GaAl2N3 (space group Immm, #71), uniaxial strain ε = +1.6% along [100]; DFT-PBEsol; theoretical smallest direct gap 2.701 eV [observed: GaAl2N3 (alloy, P63mc): band gap 4.87 eV (film, optical transmittance and reflectance)]
TiTaRuCu (space group P4mm); DFT-PBE; density 10.84 g/cm³; mean distance to the nearest neighbour 2.661 Å; lattice constant a 3.075 Å; lattice constant c 6.370 Å; mean distance from the Cu site to its 14 nearest neighbours 2.874 Å
cubic GeTe (space group Fm-3m, #225); SCAN; volume 26 Å³/atom [observed: volume 27.27 Å³/atom (diffraction)]
Cu2S (space group Pn-3m), +3% biaxial strain in the (001) plane; DFT (LDA); energy relative to the unstrained cell 0.539 meV/atom; mean in-plane stress, positive in tension 0.262 GPa
SrCu2N2 (space group P2/m, #10), (010)-plane biaxial strain: +0.75%; DFT-PBEsol; volume 14 Å³/atom
NiO (space group P42/mmc, #131), uniaxial strain ε = +2% along [100]; SevenNet-l3i5 (machine-learned potential); volume 12 Å³/atom [observed: unstrained NiO (Fm-3m): volume 9.08 Å³/atom (diffraction)]
HfZr3Au6In6 (space group I-42m), -0.8% biaxial strain in the (001) plane; PET-OMat-S (machine-learned potential); volume 20 Å³/atom
Fe5Co2Pd2Ni (space group Amm2, #38), ε = +2% along [100], all other strain components zero; EAM (force field) (remark: doubtful: it relaxed to a cell whose proportions differ from the given one's by over 8%); energy relative to the unstrained cell 2.963 meV/atom; uniaxial stress, positive in tension 3.830 GPa
Ba3ZrSn2O9 (space group Cmmm, #65); DFT-PBE; electron effective mass 0.29 m_e
Ge2Sb2S5, 2D sheet; DFT-PBEsol; theoretical smallest direct gap 0.601 eV
HfZrCN (space group P2/m, #10), uniaxial strain ε = -1.5% along [001]; MACE-MPA-0 (machine-learned potential); volume 12 Å³/atom
2H-Au; DFT-PBE; bulk modulus 137 GPa [observed: Au (fcc, Fm-3m): bulk modulus 180 GPa]